Simulation summary

At the rVV10 level, LiLa2O3H [Immm] (remark: doubtful: it includes the strain energy of another functional's geometry) shows a ΔH_f of -2.77 eV atom⁻¹.

At the MS-B86bl level, LiTi3O6 (lithium titanium oxide) [Cm, #8] (remark: doubtful: it includes the strain energy of another functional's geometry) shows a ΔH_f of -2.82 eV atom⁻¹.

According to DFT (r2SCAN), intermetallic VIr [Pm-3m, #221] has a ΔH_f of -0.38 eV atom⁻¹.

According to r2SCAN+rVV10, Sr3PbH2 (strontium lead hydride) [Cmcm, #63] has a ΔH_f of -0.71 eV atom⁻¹.

At the DFT (LDA) level, In3Se (indium selenide) [R-3m, #166] (remark: doubtful: it includes the strain energy of another functional's geometry) shows a ΔH_f of -0.21 eV atom⁻¹.

According to OFR2, Nb3TiC2Sn2 [P3m1] has a ΔH_f of -0.60 eV atom⁻¹.

At the MACE-MPA-0 (machine-learned potential) level, intermetallic IrCu6 [C2/m, #12] shows a ΔH_f of 0.06 eV atom⁻¹.

At the rVV10 level, C18H12N2O2 [C2, #5] shows a ΔH_f of -0.07 eV atom⁻¹.

According to hybrid DFT (HSE06), intermetallic EuMg5 [P6/mmm, #191] has a ΔH_f of -0.06 eV atom⁻¹.

According to hybrid DFT (HSE06), GaAl4N2As3 [I-4m2, #119] has a ΔH_f of -0.57 eV atom⁻¹.

According to DFT (PBEsol), intermetallic NbIr2Ni [Cmcm, #63] has a ΔH_f of -0.50 eV atom⁻¹.

According to PET-OMat-S (machine-learned potential), intermetallic V4Re [I4/m, #87] has a ΔH_f of -0.21 eV atom⁻¹.

At the DFT (r2SCAN) level, InGa2N2Sb [P3m1, #156] (remark: doubtful: it includes the strain energy of another functional's geometry) shows a ΔH_f of 0.00 eV atom⁻¹.

At the SevenNet-0+D3(BJ) (machine-learned potential) level, ordered Mg0.4Zn0.6Te [Imm2, #44] shows a ΔH_f of -0.56 eV atom⁻¹.

According to DFT (r2SCAN), LaNiSb (lanthanum nickel antimonide) [P63/mmc, #194] has a ΔH_f of -0.96 eV atom⁻¹.

According to RPA@r2SCAN, WO2 [Fm-3m] has a ΔH_f of -1.55 eV atom⁻¹. When WO2 (P21/c) is measured, the formation enthalpy is -137 kcal/mol.

At the r2SCAN+rVV10 level, HfRuFeGe (hafnium ruthenium iron germanide) [F-43m, #216] shows a ΔH_f of -0.44 eV atom⁻¹.

At the DFT (PBEsol) level, CoInGe (cobalt indium germanide) [P4/nmm, #129] shows a ΔH_f of -0.12 eV atom⁻¹.

At the DFT (PBEsol) level, Ba5Ga5Ge [P-6m2] shows a ΔH_f of -0.49 eV atom⁻¹.

According to r2SCAN+SOC, Hf3TaBi2As2 [P3m1] has a ΔH_f of -0.51 eV atom⁻¹.

At the DFT (PBEsol) level, intermetallic Ba3Li3CdAu4 [Cm, #8] shows a ΔH_f of -0.52 eV atom⁻¹.

According to AM05, La2W [I4/mmm] (remark: doubtful: it includes the strain energy of another functional's geometry) has a ΔH_f of 0.60 eV atom⁻¹.

At the DFT (PBEsol) level, potassium niobium oxide [Amm2, #38] shows a ΔH_f of -2.61 eV atom⁻¹. In the lab, it shows a formation enthalpy of -2.769 eV/atom (orthorhombic perovskite, powder, 298 K, oxide melt solution calorimetry with thermochemical cycle).

At the DFT (r2SCAN) level, CaP2GeO6 [R-3, #148] (remark: doubtful: the cell's symmetry or starting geometry may have kept it from a lower structure) shows a ΔH_f of -1.92 eV atom⁻¹.